[revPBE] magnesite (MgCO3): calculated smallest direct gap = 5.71 eV
[DD-r²SCANH with spin-orbit coupling] marcasite-type OsP2 (Pnnm), on the r2SCAN structure: calculated smallest direct gap = 1.36 eV
[r²SCAN+D3] tetragonal CdSr2Ge2OS6 (P-421m, No. 113): calculated smallest direct gap = 3.03 eV; vs measured: band gap 2.95 eV (tetragonal)
[G0W0@r²SCAN] tetragonal BiOI (P4/nmm, No. 129), after r2SCAN+rVV10 structural relaxation: calculated smallest direct gap = 3.06 eV; vs measured: smallest direct gap 1.94 eV (298 K, optical absorption)
[PBE0] orthorhombic Tl3PS4 (Pnma, No. 62), after r2SCAN+rVV10 structural relaxation: calculated smallest direct gap = 3.29 eV; vs measured: band gap 2.0 eV (from S K emission and absorption edges, error 0.2 eV, X-ray emission and absorption)
[PBE0] rhombohedral Ni3TeO6 (R3, No. 146): calculated smallest direct gap = 4.35 eV; vs measured: band gap 2.6 eV (single crystal, optical transmittance)
[r²SCAN+D3] double perovskite NbInCa2O6: calculated smallest direct gap = 4.27 eV
[HSEsol] natrotantite (Ta4Na2O11): calculated smallest direct gap = 5.21 eV; vs measured: smallest direct gap 4.5 eV (powder, UV-vis diffuse reflectance)
[HSE06] zinc-blende InP (F-43m), on the r2SCAN+rVV10 structure: calculated smallest direct gap = 1.42 eV; vs measured: band gap 1.42 eV (zincblende, direct)
[DD-RSH-CAM with spin-orbit coupling] 1T-ZrS2, after r2SCAN+rVV10 structural relaxation: calculated smallest direct gap = 2.57 eV
[G0W0@r²SCAN] tetragonal SnGa4Ba4Se12 (P-421c, No. 114), after r2SCAN+rVV10 structural relaxation: calculated smallest direct gap = 2.92 eV; vs measured: band gap 2.16 eV (tetragonal)
[PBEsol-1/2] monoclinic Nb2CuTl3Se12 (P21/c, No. 14), after r2SCAN+rVV10 structural relaxation: calculated smallest direct gap = 1.09 eV
[QSGW with the vertex] defect chalcopyrite Ga2HgS4, r2SCAN-optimized structure: calculated smallest direct gap = 3.12 eV; vs measured: smallest direct gap 2.84 eV (thiogallate, 300 K, optical)
[LAK] α-CsCl (Pm-3m, No. 221), after r2SCAN+rVV10 structural relaxation: calculated smallest direct gap = 5.88 eV; vs measured: band gap 8.4 eV (approximate, exciton absorption not clearly separated, optical absorption)
[r²SCAN0] chalcopyrite SnZnAs2, after r2SCAN+rVV10 structural relaxation: calculated smallest direct gap = 1.55 eV; vs measured: band gap 0.59 eV (single crystal)
[HSEsol] spinel Cr2CdS4: calculated smallest direct gap = 1.92 eV
[r2SCAN] orthorhombic Li2GeO3 (Cmc21, No. 36): calculated smallest direct gap = 4.58 eV; vs measured: optical gap 6.0 eV
[r²SCAN+D4] NaBrO3 (P213): calculated smallest direct gap = 5.17 eV
[r2SCAN] SbSBr (Pnma): calculated smallest direct gap = 2.12 eV; vs measured: band gap 2.22 eV
[r²SCANh] tetragonal CdTl4I6 (P4/mnc, No. 128), after r2SCAN+rVV10 structural relaxation: calculated smallest direct gap = 2.82 eV; vs measured: band gap 2.8 eV
[DD-r²SCANH with spin-orbit coupling] BaV2O6·H2O (P212121), on the r2SCAN structure: calculated smallest direct gap = 6.25 eV
[B3LYP] cubic YbB6 (Pm-3m, No. 221): calculated smallest direct gap = 0.42 eV; vs measured: band gap 0.3 eV (approximate, between B 2p valence and Yb 5d conduction states)
[B3LYP] perovskite ScSmO3 (remark: 4f levels left out): calculated smallest direct gap = 6.45 eV; vs measured: ScSmO3 (Pnma): optical gap 5.55 eV (from extrapolating the direct absorption edge, at an unstated temperature, by spectroscopic ellipsometry, on a film)
[QSGW] zinc blende BeSe, r2SCAN-optimized structure: calculated smallest direct gap = 6.48 eV; vs measured: smallest direct gap 5.5 eV (zincblende, direct gap at zone centre)